DFT results

When Os$_{3}$AlSi$_{2}$ (P$\bar{3}$m1) is calculated with DFT-r2SCAN, the volume is 12.8 Å³/atom. We ran DD-r2SCANH with spin-orbit coupling on HgBeSe2 (I-42d) and found that its bandgap difference (lowest direct − fundamental, DD-r2SCANH) is 0.00 eV. We ran DFT-r2SCAN on Zr7MoB16 (P6/mmm) and found that its ρ$_{calc}$ is 6.24 g/cm^3, its formation energy with respect to competing phases is 23 meV atom⁻¹, its cohesion energy is 6.98 eV atom⁻¹ and its D(E$_{F}$) is 0.17 per eV per atom. When a neutral missing Ho atom in HoIrGe (Pnma) (in the holmium-rich limit) is calculated with DFT-r2SCAN, the ΔE$_{f}$ is 3.95 eV. When the Nb$_{6}$I$_{13}$F (110) surface (Cmc2$_{1}$) is calculated with r2SCAN+rVV10, the γ$_{surf}$ is 0.22 J m-2. When ordered Ga$_{0.5}$Al$_{1.5}$O$_{3}$ (Pna2$_{1}$) is calculated with DFT-r2SCAN, the net magnetic moment μ is 0.00 μ_B/atom. When ScNiGa5 (P4/mmm) is calculated with DFT-r2SCAN, the shear modulus G is 48 GPa and the Young's modulus is 124 GPa. We ran DFT-r2SCAN on Zr$_{3}$TlC$_{2}$ (P6$_{3}$/mmc) and found that its K$_{0}$ is 145 GPa. We ran a hydrogen-like model (on r2SCAN's band mass) on a La-on-Cd substitution in Cd$_{2}$ZnO$_{3}$ (Imm2) (remark: a hydrogen-like estimate) and found that its HSE06 depth of the defect's deepest level from the nearer band edge is 0.01 eV and its HSE06 lanthanum donor ionization energy is 0.01 eV. When Li2O (Fm-3m) is calculated with an optimally tuned hybrid, the calculated energy band gap is 8.40 eV. Experimentally, Li2O (Fm-3m) has an optical gap of 6.6 eV (optical absorption). We ran r2SCAN0 on Li$_{2}$LaGaO$_{4}$ (I$\bar{4}$2m) and found that its calculated energy band gap is 7.21 eV. When the Mg$_{6}$Cd$_{2}$Ti$_{4}$O$_{7}$ (0001) surface (P$\bar{3}$m1) is calculated with DFT-r2SCAN, the work function is 4.54 eV. When RbZrAsSe (R3m) is calculated with DFT-HSE06, the calculated smallest direct gap is 1.66 eV and the calculated SOC-corrected band gap is 0.90 eV. When Ni$_{3}$Se$_{4}$ (Fd$\bar{3}$m) is calculated with DFT-r2SCAN, the K$_{0}$ is 88 GPa. We ran r2SCAN+rVV10 on Ta2Si (I4/mcm) and found that its Wulff-averaged surface energy is 3.05 J m-2, its equilibrium crystal shape (ECS) flatness is 1.09, its degree of elongation of the equilibrium particle shape is 1, its particle sphericity from the Wulff construction is 0.97 and its 5 nm particle formation energy is -0.248 eV atom⁻¹. We ran DFT-r2SCAN on Fe$_{3}$As$_{2}$ (C2/m) and found that its heat of formation is -0.03 eV atom⁻¹. When La$_{2}$Pt$_{8}$As (Amm2) is calculated with DFT-r2SCAN, the heat of formation is -0.95 eV atom⁻¹. We ran r2SCAN+rVV10 on the RbScO$_{2}$ (21$\bar{3}$0) surface (P6$_{3}$/mmc) and found that its γ$_{surf}$ is 0.93 J m-2. We ran r2SCAN (on a learned potential's structures, which DFT didn't relax again where its forces were small, with any size correction from that potential's own relaxations) on Mg$_{9}$In$_{2}$O$_{12}$ (P$\bar{3}$m1) and found that its interstitial Cu migration barrier along the lowest-energy path is 1.48 eV. We ran r2SCANh on LiZn$_{5}$V$_{5}$O$_{17}$(SO$_{4}$) (P1) and found that its calculated smallest direct gap is 3.59 eV, its ρ$_{calc}$ is 4.07 g/cm^3 and its formation energy with respect to competing phases is 31 meV atom⁻¹. When BaLu$_{4}$Sn$_{4}$Se (Pmmn) is calculated with r2SCAN+rVV10, the heat of formation is -1.00 eV atom⁻¹. When the YInAl$_{2}$O$_{6}$ (211) surface (Pmn2$_{1}$) is calculated with DFT-r2SCAN, the γ$_{surf}$ is 1.54 J m-2. We ran r2SCAN+rVV10 on Sb$_{7}$Te (C2/m) and found that its heat of formation is 0.04 eV atom⁻¹. When ordered Sr$_{0.5}$Ca$_{0.5}$O (R$\bar{3}$m) is calculated with DD-RSH-CAM with spin-orbit coupling, the calculated smallest vertical gap relative to the band gap E$_{g}$, both from DD-RSH-CAM is 0.25 eV.